First-principles data

crystal; symmetry; experiment; method; remark; formation energy [eV/atom]
CdZnS2; P-4m2; -; RPBE; -; -0.70
famatinite Cu3SbS4; I-42m; formation enthalpy = -248 kJ/mol (powder, 298 K, EMF); r2SCAN; -; -0.33
AgBiTe2; R-3m; -; LDA; doubtful: it includes the strain energy of another functional's geometry; -0.12
NbTa2CN2; P-6m2; -; PBE; -; -0.89
TaTi2B6; R-3m; -; PBEsol; -; -1.03
intermetallic TaMo3; Cmmm, orthorhombic; -; PBE; -; -0.07
Ga2AlAs2Sb; I-4m2, tetragonal; -; PBE; -; -0.31
intermetallic Ti2TaAl5; P4/mmm, tetragonal; -; PBEsol; -; -0.36
cadmium lead selenide CdPbSe2; P-4m2, tetragonal; -; LDA; -; -0.34
GaB3P4; P-43m; -; SCAN; doubtful: it includes the strain energy of another functional's geometry; -0.27
hafnium vanadium niobium nitride HfVNbN3; I4mm, tetragonal; -; r2SCAN; -; -1.39
WCSi; I4mm; -; MACE-MPA-0 (machine-learned potential); -; 0.37